We ran PBE on orthorhombic AuCuSn2 in Pmma (uniaxially strained by +1.5% along [010]) and found that its cell length a is 5.443 angstrom, its lattice parameter b is 4.286 angstrom, its c-axis length is 7.464 angstrom, its theoretical density is 9.497 g/cc, its mean nearest-neighbour (NN) spacing is 2.724 angstrom and its d_min(Au–first shell) is 2.721 angstrom. When Sn4S4Se3Te in P3m1 (-1% uniaxial strain along [11-20]) is calculated with PBE+D3(BJ), the cell length a is 3.772 angstrom, the c-axis length is 24.03 angstrom, the theoretical density is 5.463 g/cc, the mean nearest-neighbour (NN) spacing is 2.665 angstrom, the d_min(Se–first shell) is 2.698 angstrom and the longest Se–neighbour distance in the first coordination sphere is 2.726 angstrom. When trigonal W2SeTe3 in P3m1 (at 4 GPa) is calculated with PBE+D3(BJ), the cell length a is 3.389 angstrom, the c-axis length is 13.08 angstrom, the theoretical density is 10.59 g/cc, the mean nearest-neighbour (NN) spacing is 2.647 angstrom, the d_min(Te–first shell) is 2.697 angstrom and the longest Te–neighbour distance in the first coordination sphere is 2.707 angstrom. We ran PBE on orthorhombic NbV2Si6 in C222 and found that its cell length a is 4.683 angstrom, its lattice parameter b is 8.038 angstrom, its c-axis length is 6.444 angstrom, its theoretical density is 4.974 g/cc and its mean nearest-neighbour (NN) spacing is 2.505 angstrom. When cubic NaAg3Li4S4 in P-43m is calculated with PBE, the cell length a is 6.050 angstrom, the theoretical density is 3.768 g/cc and the mean nearest-neighbour (NN) spacing is 2.607 angstrom. We ran r²SCAN on monoclinic Na3In2CoO6 in C2/m and found that its cell length a is 5.427 angstrom, its lattice parameter b is 9.398 angstrom, its c-axis length is 5.655 angstrom, its theoretical density is 5.511 g/cc, its mean nearest-neighbour (NN) spacing is 2.104 angstrom and its angle β between the conventional lattice vectors a and c is 108.6 degrees. Experiment gives ZnGeN2 (Pna21) a = 5.467, b = 6.446, c = 5.191 Å (powder XRD, on the paper's own axes). We ran PBEsol on orthorhombic ZnGeN2 in Pna21 (+1.5% (001) biaxial strain) and found that its cell length a is 5.541 angstrom, its lattice parameter b is 6.517 angstrom, its c-axis length is 5.157 angstrom, its theoretical density is 5.922 g/cc, its mean nearest-neighbour (NN) spacing is 1.921 angstrom and its d_min(Zn–first shell) is 2.037 angstrom. We ran PBE+D3(BJ) on hexagonal InVP2Br2 in P-6m2 (-0.5% (0001) biaxial strain) and found that its cell length a is 3.648 angstrom, its c-axis length is 11.77 angstrom, its theoretical density is 4.744 g/cc, its mean nearest-neighbour (NN) spacing is 2.600 angstrom, its d_min(In–first shell) is 2.912 angstrom and its longest In–neighbour distance in the first coordination sphere is 2.912 angstrom. When LaNi8Zn3 in I41/amd is calculated with PBE, the cell length a is 9.976 angstrom and the c-axis length is 6.444 angstrom. We ran PBEsol on orthorhombic RuW2NbO8 in Cmmm (uniaxially strained by +4.5% along [001]) and found that its cell length a is 6.757 angstrom, its lattice parameter b is 6.817 angstrom, its c-axis length is 5.832 angstrom, its theoretical density is 8.526 g/cc, its mean nearest-neighbour (NN) spacing is 1.973 angstrom and its d_min(O–first shell) is 1.938 angstrom. We ran PBE on an ultrathin sheet of MoTe2 and found that its cell length a is 3.454 angstrom, its lattice parameter b is 6.360 angstrom, its mean nearest-neighbour (NN) spacing is 2.741 angstrom and its distance between the outermost atomic planes is 4.128 angstrom. We ran r²SCAN on Zr5C2N3 in C2/m (+0.75% uniaxial strain along [100]) and found that its cell length a is 10.46 angstrom, its lattice parameter b is 4.624 angstrom, its c-axis length is 7.357 angstrom, its theoretical density is 6.917 g/cc, its mean nearest-neighbour (NN) spacing is 2.301 angstrom and its d_min(Zr–first shell) is 2.288 angstrom. When orthorhombic Fe3Ni3AlSb in Amm2 (-0.75% (001) biaxial strain) is calculated with PBEsol, the cell length a is 4.089 angstrom, the lattice parameter b is 5.083 angstrom, the c-axis length is 9.156 angstrom, the theoretical density is 8.592 g/cc, the mean nearest-neighbour (NN) spacing is 2.459 angstrom and the d_min(Al–first shell) is 2.514 angstrom. In the lab, unstrained BaTiO3 (R3m) shows a = 5.654, c = 6.953 Å (diffraction). In the lab, unstrained BaTiO3 (perovskite, P4mm) shows a density of 6 g/cm³ (approximate). When rhombohedral BaTiO3 (uniaxially strained by +2% along [0001]) is calculated with PBE, the cell length a is 5.740 angstrom, the c-axis length is 7.239 angstrom, the theoretical density is 5.625 g/cc, the mean nearest-neighbour (NN) spacing is 2.053 angstrom, the d_min(Ba–first shell) is 2.814 angstrom and the longest Ba–neighbour distance in the first coordination sphere is 3.046 angstrom. When monoclinic ScRh6C2Se2 in Pm (+3% (010) biaxial strain) is calculated with PBEsol, the cell length a is 7.345 angstrom, the lattice parameter b is 3.084 angstrom, the c-axis length is 7.393 angstrom, the theoretical density is 8.914 g/cc, the mean nearest-neighbour (NN) spacing is 2.137 angstrom and the d_min(Sc–first shell) is 2.441 angstrom. Measurements on unstrained NiCu2Zn (P4/mmm) find a = 3.635, c = 3.635 Å. When tetragonal NiCu2Zn in P4/mmm (+0.8% (001) biaxial strain) is calculated with PBEsol, the cell length a is 3.569 angstrom, the c-axis length is 3.612 angstrom, the theoretical density is 9.063 g/cc, the mean nearest-neighbour (NN) spacing is 2.524 angstrom, the d_min(Ni–first shell) is 2.524 angstrom and the longest Ni–neighbour distance in the first coordination sphere is 2.539 angstrom. In experiments on YMnO3 (hexagonal, P63cm), the density is 5.14 g/cm³ (single crystal). When paraelectric hexagonal YMnO3 in P63/mmc (no spin) is calculated with PBEsol, the cell length a is 3.352 angstrom, the c-axis length is 12.00 angstrom, the theoretical density is 5.456 g/cc and the mean nearest-neighbour (NN) spacing is 1.979 angstrom. When monoclinic Si3C2Ge in Cm is calculated with PBEsol, the cell length a is 17.53 angstrom, the lattice parameter b is 3.315 angstrom, the c-axis length is 6.042 angstrom, the theoretical density is 3.620 g/cc, the mean nearest-neighbour (NN) spacing is 1.946 angstrom and the angle β between the conventional lattice vectors a and c is 109.0 degrees. We ran PBEsol on monoclinic LaCoP3 in C2/m and found that its cell length a is 9.787 angstrom, its lattice parameter b is 4.264 angstrom, its c-axis length is 9.845 angstrom, its theoretical density is 4.749 g/cc, its mean nearest-neighbour (NN) spacing is 2.274 angstrom and its angle β between the conventional lattice vectors a and c is 98.12 degrees. When orthorhombic HfNb3O8 in Immm is calculated with r²SCAN, the cell length a is 6.056 angstrom, the lattice parameter b is 6.815 angstrom, the c-axis length is 6.965 angstrom, the theoretical density is 6.761 g/cc, the mean nearest-neighbour (NN) spacing is 2.022 angstrom and the d_min(Nb–first shell) is 1.958 angstrom. We ran PBE+U on EuScNi4B4 in P4mm and found that its cell length a is 3.621 angstrom and its c-axis length is 9.155 angstrom. Experimentally, C (graphite, P63/mmc) has a = 2.461, c = 6.709 Å (undoped, well-annealed natural graphite). Experimentally, unstrained C (graphite 2H, P63/mmc) has a density of 2.255 g/cm³. When hexagonal graphite (C) (+1% (0001) biaxial strain) is calculated with rVV10, the cell length a is 2.495 angstrom, the theoretical density is 2.193 g/cc, the mean nearest-neighbour (NN) spacing is 1.441 angstrom, the d_min(C–first shell) is 1.441 angstrom, the longest C–neighbour distance in the first coordination sphere is 1.441 angstrom and the ε_⊥ (normal to the (0001) plane) is 0.239 %. We ran PBEsol on IrCoSi4 in R-3m (at 16 GPa) and found that its cell length a is 3.750 angstrom, its c-axis length is 38.15 angstrom, its theoretical density is 7.796 g/cc, its mean nearest-neighbour (NN) spacing is 2.278 angstrom and its mean Ir-site bond distance (CN = 8) is 2.397 angstrom. When orthorhombic Zr2W3Ti3Si8 in Pmm2 is calculated with PBE, the cell length a is 3.136 angstrom, the lattice parameter b is 8.072 angstrom, the c-axis length is 9.992 angstrom, the theoretical density is 7.236 g/cc, the mean nearest-neighbour (NN) spacing is 2.625 angstrom and the d_min(Si–first shell) is 2.597 angstrom. Measurements on unstrained CaGaGeH (P3m1) find a = 4.151, c = 4.8 Å (diffraction). We ran PBE on CaGaGeH in P3m1 (-1% biaxial strain in the (0001) plane) and found that its cell length a is 4.113 angstrom, its c-axis length is 4.821 angstrom, its theoretical density is 4.312 g/cc, its d_min(Ca–first shell) is 2.399 angstrom, its longest Ca–neighbour distance in the first coordination sphere is 2.399 angstrom and its ε_⊥ (normal to the (0001) plane) is 0.590 %. We ran PBEsol on rhombohedral RbKSn2O3 in R-3m and found that its cell length a is 6.095 angstrom, its c-axis length is 14.37 angstrom, its theoretical density is 4.419 g/cc, its mean nearest-neighbour (NN) spacing is 2.327 angstrom, its d_min(O–first shell) is 2.054 angstrom and its longest O–neighbour distance in the first coordination sphere is 2.054 angstrom. We ran PBE on rhombohedral TaV2MoO6 in R3 (uniaxially strained by -0.5% along [0001]) and found that its cell length a is 4.907 angstrom, its c-axis length is 15.27 angstrom, its theoretical density is 7.430 g/cc, its mean nearest-neighbour (NN) spacing is 2.003 angstrom, its d_min(Ta–first shell) is 2.065 angstrom and its longest Ta–neighbour distance in the first coordination sphere is 2.145 angstrom. When CuAl2O2S2 in Imma is calculated with PBEsol, the cell length a is 5.941 angstrom, the lattice parameter b is 7.171 angstrom, the c-axis length is 8.472 angstrom, the theoretical density is 3.932 g/cc, the mean nearest-neighbour (NN) spacing is 2.026 angstrom and the d_min(Al–first shell) is 1.893 angstrom. When trigonal Hf2ZrS3Se3 in P3m1 (+0.75% (0001) biaxial strain) is calculated with r²SCAN+D3(BJ), the cell length a is 3.723 angstrom, the c-axis length is 18.02 angstrom, the theoretical density is 5.997 g/cc, the mean nearest-neighbour (NN) spacing is 2.607 angstrom, the d_min(Hf–first shell) is 2.545 angstrom and the longest Hf–neighbour distance in the first coordination sphere is 2.670 angstrom. We ran PBEsol on PdNiGe2 in P21/m and found that its cell length a is 5.522 angstrom, its lattice parameter b is 3.509 angstrom, its c-axis length is 5.992 angstrom, its theoretical density is 8.877 g/cc, its mean nearest-neighbour (NN) spacing is 2.387 angstrom and its angle β between the conventional lattice vectors a and c is 90.29 degrees. When monoclinic CsBa in C2/m (uniaxially strained by -0.5% along [010]) is calculated with PBEsol, the cell length a is 9.447 angstrom, the lattice parameter b is 28.23 angstrom, the c-axis length is 4.586 angstrom, the theoretical density is 2.936 g/cc, the mean nearest-neighbour (NN) spacing is 4.480 angstrom and the d_min(Cs–first shell) is 4.402 angstrom. When orthorhombic RuCo2NiSi8 in Cmmm (at 10 GPa) is calculated with PBEsol, the cell length a is 7.479 angstrom, the lattice parameter b is 10.80 angstrom, the c-axis length is 3.725 angstrom, the theoretical density is 5.543 g/cc, the mean nearest-neighbour (NN) spacing is 2.275 angstrom and the d_min(Si–first shell) is 2.243 angstrom.